| formula | space group | method | remark | polycrystalline P-wave velocity [km/s] | polycrystalline shear wave velocity [km/s] | elastic Debye temperature θD [K] | expt. |
|---|---|---|---|---|---|---|---|
| LuScSi2O7 | C2 | PBEsol | - | 7.121 | 3.727 | 542.3 | - |
| Fe (iron) | Fm-3m | MEAM (force field) | - | 5.400 | 2.334 | 345.1 | Fe (Im-3m): longitudinal speed of sound = 5960 m/s, transverse speed of sound = 3225 m/s (polycrystal, soft iron), Debye temperature = 453 K (calorimetric, fit to whole heat capacity curve) |
| cubic gallium nitride | - | SevenNet-l3i5 (machine-learned potential) | - | 7.056 | 3.888 | 567.2 | GaN (P63mc): transverse speed of sound = 4.444 km/s (single crystal, average of measured single-crystal elastic constants); GaN (wurtzite, P63mc): longitudinal speed of sound = 8 km/s, Debye temperature = 600 K |
| In3GaSbP3 | Amm2 | MACE-MPA-0 (machine-learned potential) | - | 4.520 | 2.366 | 261.8 | - |
| AlAs (aluminum arsenide) | - | PBE | - | 5.789 | 3.328 | 383.9 | longitudinal speed of sound = 5.7 km/s (approximate, derived from GaAs/AlAs superlattice line frequencies with elastic model, along growth axis, Raman folded acoustic phonons), Debye temperature = 417 K (sphalerite) |
| Ge (germanium) | - | GFN1-xTB (tight binding) | - | 4.780 | 2.567 | 294.3 | longitudinal speed of sound = 5400 m/s (low frequency), transverse speed of sound = 3.1 km/s (293 K), Debye temperature = 378 K (diamond, 0 K) |
| Al3InAsSb3 | Pm | PET-OMAD-S (machine-learned potential) | - | 4.312 | 2.408 | 260.6 | - |
| Sc2AlInN4 | Pmmm | LDA | - | 8.709 | 5.217 | 782.7 | - |
| HgTe (mercury telluride) | F-43m | RPBE | doubtful: the k-mesh, or the interpolation on it, may be too coarse | 2.469 | 1.218 | 121.0 | longitudinal speed of sound = 2.76 km/s (298 K), Debye temperature = 144 K (sphalerite, 0 K) |
| Sr4Se3S | Pm-3m | PBE | - | 4.372 | 2.590 | 273.6 | - |
| Al5GaP2As4 | Cm | PET-OMat-S (machine-learned potential) | - | 6.028 | 3.466 | 405.2 | - |
| half-Heusler TiNiSi | - | SevenNet-l3i5 (machine-learned potential) | - | 7.093 | 3.251 | 449.3 | - |
| Al6AsP5 | Cm | PET-OMat-S (machine-learned potential) | - | 7.446 | 4.240 | 506.3 | - |
| Be2AlNi3 | P-3m1 | PBE | - | 6.222 | 2.846 | 441.7 | - |
| Al5PSb3As | Cm | PET-OMat-S (machine-learned potential) | - | 5.182 | 2.962 | 327.9 | - |
| Zn3CdS2Se2 | Pm | PBE | - | 4.381 | 2.285 | 266.4 | - |
| Zn3CdSSeTe2 | Pmm2 | PBE | - | 3.865 | 2.048 | 227.0 | - |
| rock-salt cesium iodide | - | r2SCAN | - | 2.091 | 1.127 | 96.10 | CsI (CsCl structure, Pm-3m): Debye temperature = 128 K (calorimetric, near 0 K, low-temperature specific heat); CsI (CsCl type, Pm-3m): longitudinal speed of sound = 2.225 km/s (286 K, Hill average of single-crystal elastic constants, ultrasonic pulse), transverse speed of sound = 1.276 km/s (286 K, Hill average from single-crystal constants, ultrasonic pulse) |
| Cr2CoAl | F-43m | MACE-MPA-0 (machine-learned potential) | - | 6.173 | 3.532 | 511.7 | - |
| Li4Zn3CdAs4 | P-43m | PBE+D3(BJ)+U | - | 4.782 | 2.872 | 365.7 | - |
| Zn3CdO4 | P-43m | r2SCAN | - | 5.454 | 2.284 | 328.8 | - |
| HfThSi2O8 | I-4m2 | LDA | - | 6.714 | 3.378 | 495.9 | - |
| Al3GaB2P6 | Pm | SevenNet-0+D3(BJ) (machine-learned potential) | - | 7.103 | 3.483 | 453.2 | - |
| zinc-blende SiGe | - | PBEsol | - | 6.343 | 3.829 | 455.0 | - |
| Na3Y3Se5S | Cm | PBEsol | - | 4.261 | 2.509 | 285.3 | - |
| cubic perovskite cesium cadmium bromide | - | rev-vdW-DF2 | - | 3.174 | 1.738 | 177.6 | - |
| Ta (tantalum) | Im-3m | PET-OMAD-S (machine-learned potential) | - | 3.528 | 1.230 | 159.9 | longitudinal speed of sound = 4.16 km/s, transverse speed of sound = 2040 m/s (polycrystal), Debye temperature = 247 K (bcc, 0 K) |
| Ni (nickel) | - | EAM (force field) | - | 5.759 | 3.109 | 465.9 | longitudinal speed of sound = 5600 m/s, or 5.6 km/s (298 K), transverse speed of sound = 3 km/s (approximate), Debye temperature = 450 K (low-temperature value) |
| KRb3H4 | Pm-3m | PBEsol | - | 3.224 | 1.961 | 220.3 | - |
| In3GaSb2P2 | Amm2 | PBEsol | - | 4.126 | 2.241 | 244.2 | - |
| Hf2ZrSi3N8 | P1 | PBEsol | - | 6.224 | 3.321 | 488.5 | - |
| B1 lead selenide | - | SCAN | - | 3.395 | 1.916 | 206.2 | longitudinal speed of sound = 3200 m/s (300 K, ultrasonic pulse-echo), transverse speed of sound = 1750 m/s (300 K, ultrasonic pulse-echo), Debye temperature = 156 K (0 K) |